First-principles data

NbW6 in Fmmm, -1% uniaxial strain along [100] by DFT-PBEsol => lattice constant a 3.133 Å, lattice constant b 4.490 Å, lattice constant c 31.54 Å, density 17.90 g/cm³, mean distance to the nearest neighbour 2.723 Å, shortest distance from W to its first shell of neighbours 2.717 Å
Zr2Rh4AlSb in R-3m, -2% biaxial strain in the (0001) plane by DFT-r2SCAN => lattice constant a 4.396 Å, lattice constant c 23.36 Å, density 9.467 g/cm³, mean distance to the nearest neighbour 2.652 Å, shortest distance from Sb to its first shell of neighbours 2.853 Å, longest distance from Sb to its first shell of neighbours 3.232 Å
WMoSe3Te in P3m1 by rev-vdW-DF2 => lattice constant a 3.361 Å, lattice constant c 13.29 Å, density 8.229 g/cm³, mean distance to the nearest neighbour 2.579 Å
AuScSeTe in P3m1, at 2 GPa by DFT-PBE => lattice constant a 4.388 Å, lattice constant c 6.636 Å, density 6.732 g/cm³, mean distance to the nearest neighbour 2.642 Å, mean distance from the Sc site to its 4 nearest neighbours 2.755 Å
Rb2CrO3 in Cmce by PBE+U => lattice constant a 5.928 Å, lattice constant b 12.08 Å, lattice constant c 13.46 Å
MgCd2ZnO4 in P3m1 by DFT-PBEsol => lattice constant a 3.396 Å, lattice constant c 11.21 Å, density 5.612 g/cm³, mean distance to the nearest neighbour 2.042 Å
Pb2ZrSnO6 in P4/mmm, at 8 GPa by DFT-r2SCAN => lattice constant a 4.075 Å, lattice constant c 8.085 Å, density 8.909 g/cm³, mean distance to the nearest neighbour 2.186 Å
vacancy-ordered double perovskite Cs2WCl6 in Fm-3m by DFT-PBEsol => lattice constant a 10.12 Å, density 4.250 g/cm³, mean distance to the nearest neighbour 2.635 Å; vs expt.: a = 10.245 Å (293 K, diffraction)
ZrTiSi2 in Pmmm, at 6 GPa by DFT-PBEsol => lattice constant a 3.729 Å, lattice constant b 3.831 Å, lattice constant c 4.244 Å, density 5.347 g/cm³, mean distance to the nearest neighbour 2.673 Å, shortest distance from Zr to its first shell of neighbours 2.673 Å
BaPbTi2O6 in Pmm2, -2% uniaxial strain along [001] by DFT-PBEsol => lattice constant a 3.945 Å, lattice constant b 7.876 Å, lattice constant c 4.021 Å, density 7.127 g/cm³, mean distance to the nearest neighbour 2.049 Å, shortest distance from Pb to its first shell of neighbours 2.542 Å
Hf2ZrTiS8 in Pmm2, at 4.5 GPa by DFT-PBEsol => lattice constant a 4.152 Å, lattice constant b 8.684 Å, lattice constant c 6.148 Å, density 5.637 g/cm³, mean distance to the nearest neighbour 2.463 Å
Ag2MgGeS4 in C2 by DFT-PBEsol => lattice constant a 7.987 Å, lattice constant b 10.90 Å, lattice constant c 5.647 Å, density 4.210 g/cm³, mean distance to the nearest neighbour 2.329 Å
InGaPAs in Pm, +3% biaxial strain in the (100) plane by DFT-PBEsol => lattice constant a 7.003 Å, lattice constant b 4.188 Å, lattice constant c 7.295 Å, density 4.820 g/cm³, mean distance to the nearest neighbour 2.474 Å, shortest distance from In to its first shell of neighbours 2.559 Å
orthorhombic tridymite (silicon dioxide) in C222_1, +1.5% biaxial strain in the (001) plane by DFT-PBEsol => lattice constant a 5.074 Å, lattice constant b 9.009 Å, lattice constant c 8.328 Å, density 2.097 g/cm³, mean distance to the nearest neighbour 1.615 Å, shortest distance from Si to its first shell of neighbours 1.610 Å; vs expt.: SiO2 (C2221): a = 5.034, b = 8.755, c = 8.212 Å (diffraction, on the paper's own axes); unstrained SiO2 (α-tridymite, C2221): density 2.26 g/cm³
ScInGaAlO6 in R3, -3% biaxial strain in the (0001) plane by DFT-PBEsol => lattice constant a 5.013 Å, lattice constant c 14.12 Å, density 5.714 g/cm³, mean distance to the nearest neighbour 1.940 Å, shortest distance from In to its first shell of neighbours 2.057 Å, longest distance from In to its first shell of neighbours 2.252 Å
Au2Ag in P6_3/mmc by DFT-PBEsol => lattice constant a 4.642 Å, lattice constant c 5.509 Å, density 16.21 g/cm³, mean distance to the nearest neighbour 2.705 Å
ZrMoN2 in P-6m2, at 5 GPa by DFT-PBEsol => lattice constant a 2.962 Å, lattice constant c 5.537 Å, density 8.496 g/cm³, mean distance to the nearest neighbour 2.166 Å, shortest distance from Mo to its first shell of neighbours 2.130 Å, longest distance from Mo to its first shell of neighbours 2.130 Å
CaZnO2 in P-4m2, +1.5% biaxial strain in the (001) plane by DFT-PBEsol => lattice constant a 3.877 Å, lattice constant c 3.417 Å, density 4.445 g/cm³, mean distance to the nearest neighbour 2.074 Å, shortest distance from O to its first shell of neighbours 2.010 Å, longest distance from O to its first shell of neighbours 2.267 Å
Si2CGe in R3m by DFT-PBE => lattice constant a 3.447 Å, density 3.806 g/cm³, mean distance to the nearest neighbour 2.044 Å, shortest distance from Si to its first shell of neighbours 1.914 Å, longest distance from Si to its first shell of neighbours 2.061 Å
FeSn2 (iron distannide) in Fmmm, -1% uniaxial strain along [001] by DFT-PBE => lattice constant a 5.277 Å, lattice constant b 9.289 Å, lattice constant c 9.309 Å, density 8.538 g/cm³, mean distance to the nearest neighbour 2.743 Å, shortest distance from Sn to its first shell of neighbours 2.794 Å
InAl3O6 in Cm, -1.6% biaxial strain in the (001) plane by DFT-PBEsol => lattice constant a 10.87 Å, lattice constant b 2.923 Å, lattice constant c 6.416 Å, density 4.921 g/cm³, mean distance to the nearest neighbour 1.869 Å, shortest distance from In to its first shell of neighbours 2.006 Å
Cr2VAs2I2 in C2/m, -2% biaxial strain in the (001) plane by DFT-PBEsol (remark: doubtful: the cells may differ in a second way, such as a distortion that only some of them made, so their differences needn't come from the stated change) => lattice constant a 13.18 Å, strain normal to the (001) plane -0.647 %
AgCuCl2 in P3m1, at 2 GPa by DFT-PBE => lattice constant a 3.825 Å, lattice constant c 6.946 Å, density 4.572 g/cm³, mean distance to the nearest neighbour 2.347 Å, shortest distance from Cu to its first shell of neighbours 2.269 Å, longest distance from Cu to its first shell of neighbours 2.348 Å
Sn2SSe in Pmm2 by DFT-PBEsol => lattice constant a 4.128 Å, lattice constant b 5.846 Å, lattice constant c 4.166 Å, density 5.756 g/cm³, mean distance to the nearest neighbour 2.845 Å, shortest distance from Sn to another atom 2.788 Å